Computed values

## MnS₂, free-standing 2D crystal, two monolayers stacked with a 180° twist, sulfur above sulfur
r2SCAN meta-GGA results
total magnetic moment per atom: 1.00 Bohr magnetons per atom

## ordered Zn₂PI₀.₅Br₀.₅ (#156), periodic 1/1 multilayer
HSE06 hybrid DFT results
computed band gap Eg: 1.01 eV

## LaHO2 (P21/m)
r2SCAN meta-GGA results
volume per atom: 13.4 Å³/atom

## CaPbSn₂F₄I₄ (#99), periodic 2/2 multilayer
rev-vdW-DF2 results
crystal density: 5.798 g cm⁻³
mean nearest-neighbor separation: 2.759 angstrom
lattice constant a: 4.121 angstrom
unit-cell parameter c: 36.03 angstrom
average distance from Pb to its 4 nearest neighbors: 2.540 angstrom
average distance from Ca to its 4 nearest neighbors: 2.387 angstrom

## LaLuY2O6 (P3m1), 1 + 1 superlattice
DFT (PBE) results
electron band mass: 1.68 m_0

## ordered Cd₀.₂₅Mg₀.₂₅Zn₀.₅Se (#156)
PBE+D3(BJ) results
remark: doubtful: it includes the strain energy of another functional's geometry
ΔEf: -0.75 eV per atom

## InGaS2, sheet, two layers, turned 180°, S over Ga
PBE+D3(BJ) results
remark: doubtful
E_vac − E_VBM: 5.70 eV

## SnPbCSi (#6), periodic 4/4 multilayer
DFT (PBEsol) results
computed band gap Eg: 0.00 eV

## ZrSSe, free-standing 2D crystal, two monolayers in the same orientation, selenium above selenium
DFT (PBE) results
E_vac − E_VBM: 5.71 eV

## ordered Ta₀.₅Nb₀.₅N (#25), periodic 4/4 multilayer
DFT (PBE) results
ΔEf: -1.13 eV per atom

## FeCoNi (#107)
PET-OMat-S (machine-learned potential) results
ΔEf: -0.01 eV per atom

## AlAs
DFT (PBEsol) results
volume per atom: 23.0 Å³/atom
observed: volume 22.67 Å³/atom (diffraction)

## HfZrV2Re2 (Pmma), 2 + 2 superlattice
BLYP results
density of electronic states g(E) within roughly 0.4 eV on either side of the Fermi level: 0.707 states/eV per atom

## TaO₂F (#123)
DFT (PBEsol) results
remark: doubtful
electron band mass: 0.51 m_0

## ordered NiSi₀.₂₅Ge₀.₇₅ (#6)
DFT (PBEsol) results
ΔEf: -0.42 eV per atom

## ordered Sn₀.₅Ge₀.₂₅Si₀.₂₅ (#115)
DFT (PBE) results
remark: doubtful: it includes the strain energy of another functional's geometry
ΔEf: 0.10 eV per atom

## PbSiGe₂ (#156)
PET-OMAD-S (machine-learned potential) results
bulk modulus B0: 53 GPa

## ZrTiSi2 (P21/m)
DFT (PBEsol) results
computed band gap Eg: 0.00 eV

## InGaO2, sheet
r2SCAN+D3(BJ) results
computed Eg (direct): 2.000 eV

## AgCuIn₂S₄ (#82)
DFT (PBE) results
volume per atom: 23.4 Å³/atom

## BAlSbAs (#6), periodic 1/1 multilayer
DFT-LDA results
volume per atom: 20.1 Å³/atom

## WTe₂, free-standing 2D crystal, two monolayers in the same orientation, tellurium above tellurium
HSE06 hybrid DFT results
computed Eg (direct): 1.628 eV

## Mn2Cu2Cd2AlIn (P4mm), 1 + 1 superlattice
SevenNet-l3i5 (machine-learned potential) results
shear modulus (VRH average): 25.89 GPa
VRH-averaged elastic modulus E: 70.19 GPa
c11: 103.3 GPa
c12: 68.46 GPa
c13: 71.01 GPa
c33: 101.7 GPa

## HfZrCN (C2/m), 1 + 1 superlattice
WC results
volume per atom: 12.2 Å³/atom

## BiSbSTe2, sheet
DFT-LDA results
computed Eg (direct): 1.166 eV

## Zr₂TaTiSi₄ (#6), periodic 2/2 multilayer
DFT (PBE) results
ΔEf: -0.77 eV per atom

## ordered TiTaSi₁.₅Ge₀.₅ (#6)
optB88-vdW results
density of electronic states g(E) within roughly 0.4 eV on either side of the Fermi level: 0.615 states/eV per atom

## CsRbCu2S4 (C2/m), 2 + 2 superlattice
r2SCAN+D3(BJ) results
electron band mass: 0.85 m_0

## Bi₂SeTe₂, free-standing 2D crystal, two monolayers in the same orientation, tellurium above tellurium
DFT-LDA results
remark: doubtful
E_vac − E_VBM: 5.80 eV

## TiSeS (#164), periodic 4/4 multilayer
PBE+D3(BJ) results
volume per atom: 19.1 Å³/atom

## ordered In₀.₅Ga₀.₅Se₀.₅Te₀.₅, free-standing 2D crystal, bilayer, one layer rotated by 180°, Te at the hollow site
HSEsol results
remark: doubtful
CBM depth below vacuum: 4.46 eV

## Cd₄Zn₂Se₃S₃ (#6), periodic 1/1 multilayer
PBE+D3(BJ) results
hole conductivity effective mass (directional harmonic mean): 0.247 m_0